Task: estimate the r2SCAN with the gap of HSE06, with independent particles result for Sr3N2 (Ia-3).
Answer: highest principal refractive index at 1550 nm 2.43

Q: What does r²SCAN give for Pd1 Ti2 W1 (#123)?
A: The volume is 15.8 Å³ per atom.

Q: What does r²SCAN give for Ag1 Rh2 (#164)?
A: The shear modulus is 82 GPa and the Young's modulus is 216 GPa.

Q: What does Boltzmann equation in r2SCAN give for Ag2 Mg1 Si1 Te4 (#121)?
A: The mean lattice thermal conductivity at 300 K by the Boltzmann equation in r2SCAN is 1.20 W/(m K), the lattice thermal conductivity in its worst direction at 300 K by the Boltzmann equation in r2SCAN is 0.95 W/(m K), the ratio of the best direction's lattice thermal conductivity to the worst's at 300 K by the Boltzmann equation in r2SCAN is 1.39, the mean width of the phonons, as a share of their frequency, at 300 K by the Boltzmann equation in r2SCAN is 3.86 % and the share of the lattice thermal conductivity that is tunnelling between modes at 300 K by the Boltzmann equation in r2SCAN is 7.48 %.

Q: What does r²SCAN give for 6H-RbMgH₃?
A: The computed Kane energy of the transition across the least direct gap is 0.00 eV.

Task: estimate the r2SCAN+rVV10 result for As4 Cu6 S9 (#1).
Answer: volume 18.7 Å³ per atom
In experiments on it, the volume is 18.98 Å³/atom (diffraction).

Task: estimate the r2SCAN+rVV10 with independent particles and G0W0's gap result for K2MgGeTe4 (I-42m).
Answer: spread of the onset of absorption between polarisations 0.07 eV, electronic permittivity by independent particles 5.99, limiting solar efficiency of a film 30 nm thick 2.5 % and absorption coefficient at 589 nm 0.01 per μm

Task: estimate the PBE0 result for B2 O5 Sr1 Zn1 (#5).
Answer: computed least direct gap 6.75 eV, density 3.90 g/cm³ and energy above competing phases 25 meV/atom

Task: estimate the HSE result for Ag2 Mn1 Ni1 O4 (#13).
Answer: frequency of the strongest infrared line in HSE06 434 cm⁻¹, strength of the strongest infrared line in HSE06 1619 km/mol per formula unit, strength per volume of all the infrared lines in HSE06 54.14 km/mol per Å³, share of the strongest infrared line in the strength of all, in HSE06 32 % and highest vibration at Γ, without the longitudinal shift, in HSE06 668 cm⁻¹

Task: estimate the r2SCAN+rVV10, from the optical spectrum result for Th2Cu2Sn (Cmmm).
Answer: plasma energy of the free electrons 3.72 eV

Q: What does HSE give for Ag1 Cl6 K2 Rh1 (#164)?
A: The computed band gap is 2.83 eV.

Q: What does r²SCAN give for the (100) face of Al1 Co1 Fe2 (#129)?
A: The work function is 4.81 eV.